| Compound | Space group | Case | Theory | Remark | Highest phonon wavenumber at q = 0 (without LO–TO splitting) [cm-1] | observed |
|---|---|---|---|---|---|---|
| Fe2Co | P-3m1 | -3% biaxial strain in the (0001) plane | EAM (force field) | without LO-TO splitting | 335 | - |
| post-perovskite magnesium metagermanate | Cmcm | biaxial ε∥ = -0.5%, (100) plane | DFT-PBEsol | without LO-TO splitting | 738 | unstrained MgGeO3 (R-3): highest zone-centre phonon = 722 cm⁻¹ (powder, Raman and infrared spectroscopy) |
| Mg2Co3Ga | R-3m | -1% biaxial strain in the (0001) plane | DFT-PBEsol | without LO-TO splitting | 352 | - |
| Bi3O2S3 | I4/mmm | uniaxially strained by -3% along [100] | r2SCAN+D3(BJ) | without LO-TO splitting | 534 | - |
| RuTi3 | Pm-3n | - | DFT (LDA) | without LO-TO splitting | 324 | - |
| BGa3InP5 | R3m | - | MACE-MPA-0 (machine-learned potential) | without LO-TO splitting | 577 | - |
| Fe3Ge3Hf2Ru3Ti | Imm2 | - | DFT-r2SCAN | without LO-TO splitting | 293 | - |
| SiGeS4 | I41/a | - | r2SCAN+D3(BJ) | without LO-TO splitting | 596 | - |
| GaN5Sc4 | I4/m | - | PET-OMat-S (machine-learned potential) | without LO-TO splitting | 553 | - |
| AuGaMgY | F-43m | uniaxial strain ∥ [110]: +2%, transverse dimensions constant | MACE-MPA-0 (machine-learned potential) | without LO-TO splitting | 189 | - |
| Ca2LaNbO6 | R3 | - | DFT-PBEsol | without LO-TO splitting | 713 | - |
| chalcopyrite magnesium germanium phosphide | - | under +1.5% shear between [100] and [001] | DFT-PBEsol | without LO-TO splitting | 381 | - |
| AsCl2Br | P1 | at 8 GPa | HSE06+D3 | without LO-TO splitting | 370 | - |
| BaRhPO6 | P312 | - | SevenNet-0+D3(BJ) (machine-learned potential) | without LO-TO splitting | 700 | - |
| GaTi2Zn | P4/mmm | - | SevenNet-0 (machine-learned potential) | without LO-TO splitting | 231 | - |
| HgMg3Te4 | P-43m | - | AM05 | without LO-TO splitting | 278 | - |